Calculated properties

CdHgSeTe(110) slab (Pmc21, No. 26), thickness t = 7.7 Å by DFT-LDA → calculated band gap 1.01 eV
SrLa3MgIn3 (R3m, No. 160) by r2SCAN+SOC → calculated band gap 0.00 eV
MnAlTe4 (P2/m) by r2SCAN+rVV10 → calculated band gap 0.00 eV
HfZr2Ru3Co3Al3 (Imm2) by HSE06 hybrid DFT → calculated band gap 0.66 eV
TaCoNiAl(110) slab (F-43m, No. 216), thickness t = 8.3 Å by HISS → calculated band gap 0.00 eV
ScCuGe (P-62m), (10-10) surface, 5.6 Å film by HISS → calculated band gap 0.00 eV
Sc4RhPd2Ga (R-3m), (10-10) surface, 5.3 Å film by r2SCAN+SOC → calculated band gap 0.00 eV
Sr2NbO4(100) slab (I4/mmm, No. 139), thickness t = 6.0 Å by r2SCAN meta-GGA → calculated band gap 0.00 eV
GeSiO4 (Pmmm) by HSE06 hybrid DFT → calculated band gap 5.30 eV
MnCrAl2B2 (C2/m) by HSE06 hybrid DFT → calculated band gap 0.00 eV
Mg3RhAl3Si2(10-10) slab (P-62m, No. 189), thickness t = 5.8 Å by r2SCAN+SOC → calculated band gap 0.00 eV
Pu2Ni2Sn (P4/mbm, No. 127) by DFT-LDA (remark: not the ground state) → calculated band gap 0.00 eV
Pd2Ni2AgIn5 (P3m1), (11-20) surface, 8.8 Å film by optPBE-vdW → calculated band gap 0.00 eV
Ca4Ag4BiSb3 (Pm, No. 6) by HSE06 hybrid DFT → calculated band gap 0.41 eV
Sc6Se5S(010) slab (C2/m, No. 12), thickness t = 11.4 Å by r2SCAN-L → calculated band gap 0.00 eV
CaIrGa4(001) slab (Pmma, No. 51), thickness t = 20.7 Å by HISS → calculated band gap 0.00 eV
Zr3Nb3Sn2Pb (P-62m, No. 189) by HSE03+SOC → calculated band gap 0.00 eV
La2Ni2Sn(100) slab (P4/mbm, No. 127), thickness t = 7.5 Å by HSE06 hybrid DFT → calculated band gap 0.00 eV
RbLi2F3(100) slab (Immm, No. 71), thickness t = 7.7 Å by r2SCAN+SOC → calculated band gap 6.68 eV
Sr3MgIn (Cmcm, No. 63) by HSE06 hybrid DFT → calculated band gap 0.00 eV
Hf2WPt (Cmmm, No. 65) by HSEsol → calculated band gap 0.00 eV
KSnFBr2 (P21/m, No. 11), two-dimensional crystal, 2-layer stack by vdW-DF2 → calculated band gap 2.95 eV
RbCrSe2(11-20) slab (P-3m1, No. 164), thickness t = 5.7 Å by mBEEF (remark: doubtful: the gap is so narrow that the bands may be crossed or inverted) → calculated band gap 0.03 eV
WMn2Si (Fm-3m) by vdW-DF2 → calculated band gap 0.00 eV
Ag2CdSiS4(100) slab (I-42m, No. 121), thickness t = 13.8 Å by HSE12 → calculated band gap 2.00 eV; vs experimental value: bulk Ag2CdSiS4 (Pmn21): band gap = 2.56 eV (powder, diffuse reflectance)
TaV5C6(010) slab (C2/m, No. 12), thickness t = 13.3 Å by MS1 → calculated band gap 0.00 eV
Sr5Ca2 (C2/c), (001) surface, 10.6 Å film by SOGGA → calculated band gap 0.00 eV
MnB (Cmcm) by HSE06 hybrid DFT → calculated band gap 0.00 eV; vs experimental value: MnB (Pnma): band gap = 0 eV (a metal, no gap)
Pt3Te2(0001) slab (R32, No. 155), thickness t = 10.6 Å by HSE06 hybrid DFT → calculated band gap 0.00 eV
rock-salt plutonium monotelluride by r2SCAN meta-GGA → calculated band gap 0.00 eV
TiBi2, (101)-oriented film, thickness ≈ 9 Å, Pb substituted for the outermost Bi by r2SCAN meta-GGA → calculated band gap 0.00 eV
Na5H4F(110) slab (C2/m, No. 12), thickness t = 9.5 Å by WC → calculated band gap 2.93 eV